Sr2MgWO6 (I4/m): theory against experiment

Band gap: calculated: DFT (LDA) 2.99 eV; an optimally tuned hybrid with spin-orbit coupling 5.19 eV; mBJ 4.06 eV; G0W0 from r²SCAN 5.08 eV; HSE06@PBE 4.82 eV; GW (G0W0 from r²SCAN) 5.07 eV; PBE0 5.00 eV; PBE0@PBE 5.44 eV; DFT-r2SCAN 3.45 eV; DFT-PBEsol 3.02 eV; PW91 3.13 eV; r²SCAN+rVV10 3.45 eV; DFT-HSE06 4.48 eV; rSCAN 3.05 eV | experiment: 3.6 eV (optical gap, at room temperature, from the onset of optical absorption)
Lattice constant c: calculated: DFT (LDA) 7.902 Å; DFT-PBE 8.052 Å; DFT-r2SCAN 7.976 Å; DFT-PBEsol 7.97 Å | experiment: 7.949 Å (295 K, X-ray diffraction); 7.946 Å (powder X-ray diffraction); 7.945 Å (295 K, powder diffraction)
Highest zone-center phonon (calculated without LO-TO splitting): calculated: DFT-PBE 811.3 cm⁻¹; DFT-HSE06 870 cm⁻¹; DFT-r2SCAN 853 cm⁻¹; DFT (LDA) 866.6 cm⁻¹; PET-OMat-S (machine-learned potential) 811 cm⁻¹ | experiment: 857 cm⁻¹ (powder, Raman)
Lattice constant a: calculated: DFT-PBE 5.627 Å; DFT-PBEsol 5.556 Å; DFT-r2SCAN 5.578 Å; DFT (LDA) 5.497 Å | experiment: 5.588 Å (295 K, powder diffraction); 5.588 Å (295 K, X-ray diffraction)